Calculated properties

compound; space group; case; method; remark; volume [Å³/atom]; measured
Sc3Ni4Zn2; C2/m; -; MACE-MPA-0 (machine-learned potential); -; 15.0; -
Li6PO5I; #216; -; PBEsol; -; 11.4; -
Au5CoNi2; #139; -; PET-OMat-S (machine-learned potential); -; 15.4; -
HfFeRhIn; F-43m; -; MACE-MPA-0 (machine-learned potential); -; 16.3; -
Nb3B4; Immm; -; OFR2; -; 10.4; volume = 10.97 Å³/atom (diffraction)
La2NP; #129; -; r2SCAN; -; 24.2; -
kesterite Ag2ZnSiS4; -; -; PBEsol; -; 20.2; -
CuAu2Sb; #47; -; r2SCAN-L; -; 20.7; -
Ni3Te4; C2/m; -; LDA; -; 19.5; -
LaAuGa2Al4; #123; -; PBEsol+D3; -; 18.8; -
CdGa4Sb4S; R3m; -; r2SCAN; -; 28.2; -
CrF6; #148; -; LDA+U; -; 10.9; -
α-LiNbWO6; -; -; PET-OMAD-S (machine-learned potential); -; 11.3; volume = 11.29 Å³/atom (diffraction)
Ca2NiPtO6; #164; -; mBEEF; -; 12.4; -
Cd3Zn5Te8; R3m; at 1.5 GPa; bond-order (force field); -; 28.8; -
SeO2; #41; -; rev-vdW-DF2; -; 15.8; SeO2 (P42/mbc): volume = 14.75 Å³/atom (286 K, diffraction)
AgZn2GaO4; #39; -; r2SCAN; -; 12.7; -
NbAu4; #87; -; r2SCAN; -; 17.4; -
Cd3Be2Se4Te; #160; [0001] axis strained uniaxially by +2%; HSE06; -; 25.4; -
Nb6Cr5Ni; Immm; -2.4% uniaxial strain along [001]; PBEsol; -; 14.2; -
C10H5ClO3; #2; at p = 6 GPa; MACE-MPA-0+D3(BJ) (machine-learned potential); doubtful: it relaxed to a cell whose proportions differ from the given one's by over 8%; 9.4; C10H5ClO3 (P-1) at ambient pressure: volume = 10.99 Å³/atom (100 K, diffraction)
NaBaTiBiO6; F-43m; -0.5% biaxial strain in the (001) plane; r2SCAN; -; 13.2; -
TiIr2; #227; -; r2SCAN+D3(BJ)-ATM; -; 15.7; -
NiAs-type BaO; P63/mmc; -1.6% biaxial strain in the (11-20) plane; PBEsol; -; 19.5; -
Al2TeO6; P-31m; -1.5% biaxial strain in the (11-20) plane; PET-OMAD-S (machine-learned potential); -; 9.4; -
ordered CdSnSe1.75Te0.25; #25; -; PET-OMat-S (machine-learned potential); -; 32.3; -
anti-rutile Ti2N; -; [001] axis strained uniaxially by -1.5%; PBEsol; -; 11.9; unstrained Ti2N (P42/mnm): volume = 12.37 Å³/atom (diffraction)
HfZrTi2Pd2; I4/mmm; I4/mmm order with 80% unlike pairs; r2SCAN; -; 17.8; -
NbMoSnC; #164; -; r2SCAN; -; 15.3; -
Y3NiLiCuAl3; P-62c; +1.6% biaxial strain in the (0001) plane; r2SCAN; -; 19.7; -
ordered In0.25Al0.75As0.875P0.125; #156; -; SCAN+rVV10; -; 23.7; -
C14H14Cl2N2O4Pt; C2/c; at 6 GPa; rVV10; -; 8.7; C14H14Cl2N2O4Pt (C2/c) at ambient pressure: volume = 10.99 Å³/atom (150 K, diffraction)